## trigonal Ba$_{24}$Zr$_5$WO$_{36}$ in P$\bar{3}$
HSE06 results
calculated band gap E$_g$: 1.38 eV

## rhombohedral K$_3$SbSe$_4$ in R3c
r²SCAN+rVV10 results
calculated band gap E$_g$: 1.76 eV

## Ba4TeSCl4 in Pmn21, no spin
r²SCAN results
calculated band gap E$_g$: 2.47 eV

## triclinic Lu$_{17}$Al$_6$OsO$_{36}$ in P1
HSE06 results
calculated band gap E$_g$: 2.42 eV

## cubic Mn$_2$CoAl in F$\bar{4}$3m
r²SCAN results
calculated band gap E$_g$: 0.00 eV

## orthorhombic BaGaN in Cmcm
HSE06 results
calculated band gap E$_g$: 0.00 eV

## Sc2Zr5O13 in R3
r²SCAN results
calculated band gap E$_g$: 4.45 eV

## Ca2GdO3 in P-3m1
HSE06 results
calculated band gap E$_g$: 0.00 eV

## CuPdAsSe2 in P21/c
HSE06 results
calculated band gap E$_g$: 0.00 eV

## orthorhombic KGe$_3$As$_3$ in Pnma
r²SCAN results
calculated band gap E$_g$: 1.24 eV

## monoclinic YSbSe$_3$ in P2$_1$/m
HSE06 results
calculated band gap E$_g$: 1.33 eV

## Ca2TiO4 in I4/mmm
HSE06 results
calculated band gap E$_g$: 3.44 eV

## monoclinic LaGd$_7$Nb$_8$O$_{32}$ in C2
HSE06 results
calculated band gap E$_g$: 5.24 eV

## chalcopyrite CdSnP$_2$ in I$\bar{4}$2d
an optimally tuned hybrid with spin-orbit coupling results
calculated band gap E$_g$: 1.08 eV
lab value: band gap = 1.17 eV (chalcopyrite, 298 K, direct)

## MgSc$_2$Se$_4$ spinel
HSE06 results
calculated band gap E$_g$: 2.02 eV
lab value: band gap = 2.3 eV (powder, optical absorption)

## triclinic Hg$_{15}$Cd$_{16}$MoO$_{16}$Se$_{16}$ in P1
HSE06 results
calculated band gap E$_g$: 0.00 eV